{"compound": "rhombohedral Al₂PBr", "space_group": "R3m", "method": "GW (G₀W₀@PBEsol)", "calculated E_g^dir [eV]": 1.281}
{"compound": "WSe₂", "system": "ultrathin sheet", "method": "vdW-DF2", "E_vac − E_CBM [eV]": 4.23}
{"compound": "trigonal In₂GaN₃", "space_group": "P3m1", "system": "-4.5% (0001) biaxial strain", "method": "DFT-PBEsol", "(0001) out-of-plane strain [%]": 2.920}
{"compound": "tetragonal Pt₆PbSb", "space_group": "P4/mmm", "system": "+1.5% [110] uniaxial strain", "method": "RPBE", "mean atomic volume [Å3/atom]": 17.8}
{"compound": "hexagonal Ta₄VN₅", "space_group": "P-6m2", "method": "DFT-r2SCAN", "density of states within about 0.2 eV of the Fermi energy [states/eV per atom]": 0.048}
{"compound": "hexagonal LiNbO₂", "space_group": "P6₃/mmc", "system": "at p = 4.5 GPa", "method": "DFT (LDA)", "mean atomic volume [Å3/atom]": 8.9, "observed": "LiNbO2 (P63/mmc) at ambient pressure: volume 9.66 Å³/atom (diffraction)"}
{"compound": "tetragonal BaTiO₃", "method": "DFT-HSE06", "calculated band gap [eV]": 3.18, "observed": "band gap 3.2 eV"}
{"compound": "trigonal Ga₇AlSb₈", "space_group": "P3m1", "method": "DFT-PBEsol", "mean atomic volume [Å3/atom]": 28.6}
{"compound": "BiSbSTe₂", "system": "ultrathin sheet", "method": "DFT-PBEsol", "a-axis length [Å]": 4.167, "average nearest-neighbour interatomic distance [Å]": 2.949, "thickness between the outermost atoms [Å]": 6.904, "shortest S–neighbor distance in the first coordination shell [Å]": 2.902, "longest center-to-vertex distance in the S coordination polyhedron [Å]": 2.969}
{"compound": "rhombohedral Sr₅Cr₂C₆", "space_group": "R-3m", "method": "DFT-PBE", "mean atomic volume [Å3/atom]": 20.3}
{"compound": "rhombohedral Cd₂Zn₃S₃Se₂", "space_group": "R3m", "system": "-0.8% (0001) biaxial strain", "method": "DFT (LDA)", "mean atomic volume [Å3/atom]": 21.8}
{"compound": "cubic CsHgBr₃", "space_group": "Pm-3m", "system": "-3% [111] uniaxial strain", "method": "DFT-PBEsol", "energy relative to the unstrained structure [meV atom⁻¹]": 2.163, "applied uniaxial stress (σ > 0 for tension) [GPa]": -0.668}
{"compound": "TaPbSe2", "space_group": "P-6m2", "method": "DFT-r2SCAN", "minimum optical phonon frequency ω_min at the Γ point (imaginary modes negative) [cm-1]": 21.38}
{"compound": "Li2MnFeO4", "space_group": "P2", "system": "-0.75% uniaxial strain along [010]", "method": "DFT-PBEsol", "largest on-site spin moment [Bohr magnetons]": 3.580, "energy relative to the unstrained structure [meV atom⁻¹]": 0.263, "applied uniaxial stress (σ > 0 for tension) [GPa]": -1.033}
{"compound": "rhombohedral Li₂TaNbO₆", "space_group": "R-3", "method": "DFT-PBE", "minimum optical phonon frequency ω_min at the Γ point (imaginary modes negative) [cm-1]": -109.5}
{"compound": "NbTi", "space_group": "Pm-3m", "method": "DFT-PBEsol", "density of states within about 0.2 eV of the Fermi energy [states/eV per atom]": 1.957, "average v_F [10⁵ m/s]": 3.921}